YFe2GeSi (No. 107), -0.75% biaxial strain in the (001) plane | HSE06 (remark: doubtful: the run may have ended in a false, metastable or unconverged electronic or spin state) | DOS within ~0.2 eV of E_F: 0.216 states/eV per atom | DOS spin polarization near E_F: 20.94 % | largest local magnetic moment (spin contribution): 1.539 μ_B
NbAu2Ga (No. 65) | TM | theoretical energy gap: 0.00 eV
KRhSe2 (No. 160), -1.5% biaxial strain in the (0001) plane | rev-vdW-DF2 | theoretical energy gap: 0.67 eV
PdNi2AgCu2 (Cmmm) | HSE03 | theoretical energy gap: 0.00 eV
SbPTeSe2 (No. 8), on the lattice of SbAsTeSe2 | rVV10 | lowest ω_opt(Γ) (< 0 if imaginary): -114.8 cm-1
delta-titanium(III) nitride | LDA | bulk modulus: 319 GPa; vs experimental value: bulk modulus = 318 GPa (rock-salt)
Cs2SrF4 (No. 139) | r²SCAN+D4 (remark: doubtful) | reciprocal of the direction-averaged inverse hole effective mass: 4.556 m_e
La2NCl (R-3m) | r2SCAN | average volume per atom: 22.0 Å³ per atom
manganese thiochromite (MnCr2S4) (No. 2) | PBEsol+DMFT | maximum long-time d-shell magnetic moment in the paramagnetic phase: 4.474 μ_B | maximum equal-time d-shell moment: 4.538 μ_B
BaPtZnIn (No. 160), +0.75% uniaxial strain along [0001] | HSE12s+SOC | average volume per atom: 27.1 Å³ per atom
Mg3ZnS2Te2 (Pmm2) | rSCAN | effective mass of electrons: 0.22 m_e
α-SnS (Pnma), -1.5% uniaxial strain along [010] | HSE06 (remark: without LO-TO splitting) | highest phonon wavenumber at q = 0 (without LO–TO splitting): 299 cm-1
Bi2Se5 (No. 43) | PBEsol | average volume per atom: 34.2 Å³ per atom
PtCu4 (No. 87) | LDA | theoretical energy gap: 0.00 eV
Al3W2V (No. 123), on the lattice of Ta3W2V | LDA | net magnetic moment μ: 0.20 Bohr magnetons per atom
delafossite silver aluminium oxide (No. 166), +1% biaxial strain in the (0001) plane | LDA | average volume per atom: 10.8 Å³ per atom; vs experimental value: unstrained AgAlO2 (P63/mmc): volume = 11.09 Å³/atom (diffraction)